At the GGA-PBEsol level, SrLiNaBr₄ in Cm (at 3 GPa) (remark: without LO-TO splitting) shows a highest-frequency Γ mode without LO–TO splitting of 271 cm⁻¹.
According to TASK, ZnP₂ (zinc diphosphide) in Pna2₁ has a calculated smallest valence-to-conduction band gap at the same k-point of 2.430 eV. Measurements on ZnP2 (P43212) find a smallest direct gap of 2.46 eV (at an unstated temperature).
According to RPA@r2SCAN, PdMoTi in P4/nmm has an E_form of -0.41 eV/atom.
At the LAK level, AgPd₃Ta₂ in P4mm shows a density of states within about 0.2 eV of the Fermi energy of 0.551 states/eV per atom.